Calculated properties

Formula  Symmetry  System  Functional  Remark  Result  experimental value
bismuth telluride chloride  P6$_{3}$mc, no. 186  two-dimensional (2D) nanosheet, N = 2 layers  r2SCAN+D3(BJ)  doubtful  VBM depth below vacuum 7.09 eV  -
In2CO  R3m  (11-20) surface, 3.7 Å film  r2SCAN  -  VBM depth below vacuum 5.16 eV  -
copper diphosphide  P2$_{1}$/c, no. 14  Hg-for-Cu substitution ($\mathrm{Hg_{Cu}}$), 1/8 substitution  r2SCAN  -  calculated largest E$_{g}$ near the Fermi energy 0.796 eV; calculated gap between the highest occupied and lowest unoccupied levels 0.000 eV  undoped CuP2 (P21/c): band gap 1.51 eV (optical absorption edge at room temperature)
In3AsP2  Cmc21  -  PET-OMAD-S (machine-learned potential)  -  isotropic aggregate V$_{S}$ 2.350 km/s; Debye temperature from elastic constants 262.7 K  -
(111)-oriented tungsten surface  Im-3m, no. 229  7.3 Å thick film  PBE  -  density of states within about 0.2 eV of the Fermi energy 0.940 states/eV per atom  -
Ba$_{5}$Si$_{3}$  P4/ncc, no. 130  neutral Si-site vacancy ($\mathrm{V_{Si}}$) (next to 1 Si), Si-rich environment, 32 atoms per supercell  PBEsol  -  ΔE$_{f}$ 1.51 eV  -
Tl$_{3}$NbS$_{2}$Se$_{2}$  Fmm2, no. 42  at a (001) biaxial strain of -2.4%, indices referred to the ordered structure's axes  PBEsol  -  calculated largest E$_{g}$ near the Fermi energy 1.336 eV; calculated gap between the highest occupied and lowest unoccupied levels 1.336 eV  -
alpha-WB  I41/amd  Ta substituting for W, 25% Ta  r2SCAN  -  density of states within about 0.4 eV of the Fermi energy 0.286 states/eV per atom  -